Simulation summary

DFT (PBEsol) gives manganese selenide (Cmc21) (+2% axial strain along [010] at fixed cross-section) a mean distance to the nearest neighbour of 2.476 Å, a shortest distance from Se to its first shell of neighbours of 2.476 Å and a longest distance from Se to its first shell of neighbours of 2.487 Å. DFT (PBE) predicts that BaMnPbSb (Imm2) has a net moment of 0.01 μB per atom. r²SCAN+D3(BJ) gives tellurium-I (ε_biax = +1.6% in the (0001) plane, all other strains zero) a mean distance to the nearest neighbour of 2.843 Å, a shortest distance from Te to its first shell of neighbours of 2.843 Å and a longest distance from Te to its first shell of neighbours of 2.843 Å. DFT (PBE) gives Sr2HfTiO6 (Amm2) (-1% uniaxial strain along [010]) a volume of 13.4 Å³ per atom. DFT (PBE) gives Sn5GaCr6Zr (P-6m2) a largest spin moment on one atom of 0.000 μB. GW (G0W0@PBE) gives Ga3AlN4 (P3m1) a calculated smallest direct gap of 3.597 eV. Experimentally, Ga3AlN4 (alloy, P63mc) has a band gap of 3.95 eV (film, 106 nm, 300 K, spectroscopic ellipsometry). WC gives VNbTi2Si4 (Pmm2) a density of states within about 0.2 eV of the Fermi level of 0.624 states/eV per atom. DFT (PBEsol) gives TiCr2MnO6 (R3) an energy of formation of -2.22 eV per atom.